Compound; Space group; System; expt.; Method; Result
FeCoRhGe; F-43m; -; -; r2SCAN; "max. atomic moment 3.27 μB; magnetization 1.29 T; modulus of the electron spin polarization P(E_F) 44 %; lowest energy among non-FM spin configurations, referenced to FM 147 meV per magnetic atom"
K2Ni3S4; Fddd; -; volume 20.80 Å³/atom (diffraction); r2SCAN+rVV10; mean atomic volume 20.2 Å3/atom
LaMn2P2; I4/mmm; -; -; r2SCAN; ΔE_f -1.05 eV/atom
KPb3BiO5; P4/nmm; -; -; r2SCAN+rVV10; mean atomic volume 19.5 Å3/atom
Ca4FeO5; R-3m; -; -; r2SCAN+U+rVV10; "ρ_calc 3.83 g/cm^3; energy relative to the most stable decomposition products 28 meV per atom"
Cs3Au(N3)2; P4/nbm; -; -; r2SCAN+rVV10; "ρ_calc 4.65 g/cm^3; energy relative to the most stable decomposition products 15 meV per atom; atomisation energy per atom 3.75 eV/atom"
LaPdAuSnGe; P4/nmm; -; -; r2SCAN; mean atomic volume 21.8 Å3/atom
VS; I41md; -; VS (phase not stated): density 4.89 g/cm³ (specific gravity); PBE; "ρ_calc 5.21 g/cm^3; energy relative to the most stable decomposition products 88 meV per atom; atomisation energy per atom 5.11 eV/atom; density of states at the Fermi level 0.91 per eV per atom"
MnB2O4; Pc; double counting: following, kelvin: 600; -; PBEsol+DMFT at 600 K, paramagnetic; "calculated energy gap of the paramagnetic state from dynamical mean-field theory 6.1 eV; largest long-lived local moment along one axis in paramagnetic DMFT 4.9 μB; largest unscreened (instantaneous) local moment along one axis within DMFT 4.88 μB"
KCu3Se2; C2/m; -; -; DD-r2SCANH with spin-orbit coupling; bandgap difference (lowest direct − fundamental, DD-r2SCANH) 0.01 eV
Heusler Ni2NbGa; Fm-3m; -; -; r2SCAN; ΔE_f -0.36 eV/atom
Tc2MnB3; Cmcm; -; -; r2SCAN; ΔE_f -0.43 eV/atom
ZrPtH; P4/nmm; -; -; r2SCAN; "ρ_calc 11.93 g/cm^3; energy relative to the most stable decomposition products -19 meV per atom; atomisation energy per atom 5.48 eV/atom; density of states at the Fermi level 0.30 per eV per atom"
Li3ScCl6; C2; -; -; HSE06; calculated VBM–CBM gap 5.50 eV
AuScSe2; R-3m; -; -; r2SCAN+rVV10; "shear modulus of elasticity 13 GPa; tensile modulus 35 GPa"
U2CrMn3; Ama2; -; -; PBE; mean atomic volume 14.5 Å3/atom
Heusler Pd2MnGe; Fm-3m; -; -; PBE; "ρ_calc 9.39 g/cm^3; energy relative to the most stable decomposition products 102 meV per atom; atomisation energy per atom 4.06 eV/atom; density of states at the Fermi level 0.50 per eV per atom"
ordered BaTe0.5S1.5; Pmc21; -; -; r2SCAN+rVV10; calculated VBM–CBM gap 0.89 eV
CsSn2O3F3; F-43m; -; -; r2SCAN; "ρ_calc 5.22 g/cm^3; energy relative to the most stable decomposition products 137 meV per atom; atomisation energy per atom 4.35 eV/atom"
Zr5SnSb3; P63/mcm; -; -; r2SCAN; ΔE_f -0.76 eV/atom
K2PdAs2; Cmcm; -; -; PBEsol, harmonic; "softest optical mode frequency at q = 0 in GGA-PBEsol (negative if unstable) 46 cm^-1; highest Γ-point phonon frequency without LO-TO splitting (PBEsol) 283 cm^-1; min ω_ph(q) over cell-doubling q (PBEsol, < 0 if imaginary) 31 cm^-1; PBEsol minimum phonon frequency ω_min (negative if imaginary, otherwise set to 0) 0 cm^-1; highest phonon frequency calculated with PBEsol 289 cm^-1; average phonon wavenumber in GGA-PBEsol 121 cm^-1"
BaNb4O6; P4/mmm; -; -; r2SCAN; ΔE_f -2.67 eV/atom
VTc3Ru2Rh2; Pmm2; -; -; r2SCAN; magnetization M 0.00 μB/atom
KTaF6; Fm-3m; -; -; r2SCAN0; calculated VBM–CBM gap 10.16 eV